Calculated properties

crystal, space group, functional, ΔE_f [eV atom⁻¹], experiment
RbBF4, I41/amd, DFT-r2SCAN, -3.25, "RbBF4 (Pnma): formation enthalpy -1880 kJ/mol, or -3.247 eV/atom (298.15 K, National Bureau of Standards critical evaluation of thermochemical measurements)"
monoclinic LiPS2, #9, DFT-r2SCAN, -0.72, -
monoclinic Tl2RbBS3, #4, r²SCAN+rVV10, -0.76, -
Rh4Hg3Sn, Im-3m, DFT-r2SCAN, -0.06, -
hexagonal GaNbTiC, #186, DFT-r2SCAN, -0.76, -
hexagonal Ba3K3SbP2, #189, r²SCAN+rVV10, -0.85, -
monoclinic TaF5, #12, DFT-HSE06, -3.36, "TaF5 (monoclinic, C2/m): formation enthalpy -1903.3 kJ/mol (298 K)"
monoclinic HgZrAs2O8, #12, DFT-r2SCAN, -1.80, -